Task: estimate the r2SCAN+rVV10 result for CsF6LaPb (space group P3, trigonal).
Answer: E_form -3.54 eV atom⁻¹

Task: estimate the r2SCAN+U result for Pb2MnReO6 (space group P2/c).
Answer: cell volume per atom 13.2 Å³/atom

Q: What does DFT-HSE06 give for CsLu2NaO4 (space group R-3m, rhombohedral)?
A: The calculated direct band gap is 4.39 eV, the calculated density is 7.67 g/cm^3 and the E_compound − E_competing phases is 18 meV/atom.

Q: What does r2SCANh give for HfO6Sr2Ti (space group R-3, rhombohedral)?
A: The magnetic moment is 0.00 μ_B/atom.

Task: estimate the DFT-r2SCAN result for monoclinic Cu2S3Si.
Answer: cell volume per atom 17.4 Å³/atom

Task: estimate the DFT-PBE result for Cl5GaTl4 (space group I4, tetragonal).
Answer: magnetic moment 0.00 μ_B/atom

Q: What does r2SCAN+U give for Ba2FeO3Br (space group P4/nmm)?
A: The E_form is -2.50 eV atom⁻¹.

Q: What does DFT-r2SCAN give for B2Rh3U (space group P6/mmm, hexagonal)?
A: The cell volume per atom is 13.2 Å³/atom.

Q: What does DFT-r2SCAN give for AuCl6Y (space group C2, monoclinic)?
A: The E_form is -1.46 eV atom⁻¹.

Q: What does r2SCAN+rVV10 give for Mg3NiO4 (space group Pm-3m, cubic)?
A: The maximum local magnetic moment is 1.55 Bohr magnetons, the μ_0M is 0.00 T and the energy by which FM order is favored over the best competing order is -215 meV per magnetic atom.

Q: What does DFT-r2SCAN give for AuBiSr (space group P63mc, hexagonal)?
A: The calculated density is 9.13 g/cm^3, the cohesive energy is 3.35 eV atom⁻¹ and the DOS at the Fermi level is 0.04 per eV per atom.

Q: What does DFT-HSE06 give for Sc2Cl3 (space group Pbam)?
A: The calculated direct band gap is 1.26 eV.

Experiment gives Ho2O3 (Ia-3) a band gap of 5.3 eV.
Q: What does DFT-HSE06 give for monoclinic Ho2O3 (remark: 4f levels left out)?
A: The calculated direct band gap is 5.84 eV.

Task: estimate the r2SCAN+U result for MgMn19O20 (space group C2/m, monoclinic).
Answer: calculated density 5.29 g/cm^3 and E_compound − E_competing phases 6 meV/atom

In experiments on CrF6Mg (R-3), the volume is 12.29 Å³/atom (diffraction).
Q: What does DFT-r2SCAN give for CrF6Mg (space group R-3, rhombohedral)?
A: The cell volume per atom is 12.0 Å³/atom.

As measured, CuLuS2 (Pnma) has a volume of 20.06 Å³/atom (diffraction).
Task: estimate the DFT-r2SCAN result for CuLuS2 (space group P3m1, trigonal).
Answer: cell volume per atom 19.4 Å³/atom

Q: What does DFT-r2SCAN give for CHf5Si3 (space group P63/mcm, hexagonal)?
A: The magnetic moment is 0.00 μ_B/atom.

Measurements on Ni3O6Te (R3) find a formation enthalpy of -1265 kJ/mol (powder, 298 K, transpiration vapour pressure).
Task: estimate the r2SCAN+U result for Ni3O6Te (space group P1, triclinic).
Answer: E_form -1.23 eV atom⁻¹

Q: What does DFT-PBE give for CaFe3GeMn3P3 (space group P-6m2, hexagonal)?
A: The cell volume per atom is 13.1 Å³/atom.

Task: estimate the DFT-PBE result for Br2Cl4Cu (space group C2/m, monoclinic).
Answer: magnetic moment 0.00 μ_B/atom

Q: What does DFT-r2SCAN give for CuFe3O6 (space group P21, monoclinic)?
A: The calculated energy gap is 0.16 eV.

Q: What does DFT-r2SCAN give for Sr3TeS2 (space group P-3m1)?
A: The cell volume per atom is 30.7 Å³/atom.

Task: estimate the DFT-HSE06 result for Cl3Mg3P (space group Pm-3m, cubic).
Answer: calculated energy gap 3.30 eV

Q: What does DFT-r2SCAN give for GdTaVO6 (space group P21)?
A: The cell volume per atom is 12.3 Å³/atom.